DFT results

Calculations on cobalt diperchlorate [R-3] with r²SCAN+rVV10 yield a volume of 12.5 Å³/atom.
In experiments on CoF3 (R-3c), the volume is 12.09 Å³/atom (diffraction). Calculations on CoF3 [P42/mnm] with r²SCAN+U yield a volume of 12.0 Å³/atom.
When Ag3Sb (Pmm2) is measured, the volume is 18.93 Å³/atom (diffraction). Calculations on silver antimonide (Ag<sub>3</sub>Sb) [I-43m] with DFT (r2SCAN) yield a volume of 19.7 Å³/atom.
In the lab, BaSF (C2/m) shows a volume of 22.68 Å³/atom (293 K, diffraction). With r²SCAN+rVV10, we obtain for BaSF [Cmce] a volume of 23.4 Å³/atom.
Calculations on MgInPTe [Pmn2<sub>1</sub>] with hybrid DFT (HSE06) yield a volume of 29.3 Å³/atom.
With r²SCAN+rVV10, we obtain for KGeCl3 [P21/m] a volume of 27.6 Å³/atom.
Calculations on Rb2CuPdCl5 [P4/mmm] with DFT (r2SCAN) yield a volume of 25.6 Å³/atom.
With DFT (r2SCAN), we obtain for beryllium chromate [I-4] a volume of 14.8 Å³/atom.
Experimentally, Rb2MnTe2 (Ibam) has a volume of 39.08 Å³/atom (diffraction). With r²SCAN+rVV10, we obtain for rubidium manganese telluride (Rb<sub>2</sub>MnTe<sub>2</sub>) [Ibam] a volume of 38.7 Å³/atom.
With DFT (PBE), we obtain for SrLaCr2As4 [P21/m] a volume of 22.1 Å³/atom.
Calculations on CaBe2Ge2-type UCo<sub>2</sub>P<sub>2</sub> with DFT (r2SCAN) yield a volume of 13.9 Å³/atom.
Calculations on cobalt sulfide (Co<sub>3</sub>S<sub>8</sub>) [R-3] with DFT (r2SCAN) yield a volume of 15.0 Å³/atom.
With DFT (r2SCAN), we obtain for hafnium tantalum vanadium carbide (HfTa<sub>3</sub>VC<sub>5</sub>) [Cm] (non-spin-polarized) a volume of 11.0 Å³/atom.
With r²SCAN+rVV10, we obtain for RuOF<sub>2</sub> [Pm] a volume of 12.1 Å³/atom.
Calculations on KVS2 [I-42d] with DFT (PBE) yield a volume of 26.9 Å³/atom.
Calculations on HfFeRu4Ge2 [I41/amd] with DFT (PBE) yield a volume of 14.4 Å³/atom.
Calculations on Gd<sub>2</sub>CF<sub>2</sub> [P-3m1] with DFT (r2SCAN) yield a volume of 15.4 Å³/atom.
Calculations on Al2CrS4 [P42/mcm] with r²SCAN+rVV10 yield a volume of 21.9 Å³/atom.
In experiments on MnS2 (Pa-3), the volume is 18.76 Å³/atom (diffraction). With r²SCAN+rVV10, we obtain for MnS2 [R-3m] a volume of 18.6 Å³/atom.
Calculations on GeS<sub>2</sub>Br<sub>6</sub>F<sub>6</sub> [Pa-3] with r²SCAN+D4 yield a volume of 28.1 Å³/atom.
Calculations on OsAsTe [P2<sub>1</sub>/c] (non-spin-polarized) with DFT (r2SCAN) yield a volume of 20.1 Å³/atom.
In experiments on Rb2HgO2 (I4/mmm), the volume is 24.20 Å³/atom (diffraction). With r²SCAN+rVV10, we obtain for rubidium mercury oxide (Rb<sub>2</sub>HgO<sub>2</sub>) [I4/mmm] a volume of 23.6 Å³/atom.
Calculations on tetragonal Mn2NiGa [I-4m2] with DFT (r2SCAN) yield a volume of 12.8 Å³/atom.
With DFT (PBE), we obtain for Tb2Mg [I4/mmm] a volume of 29.1 Å³/atom.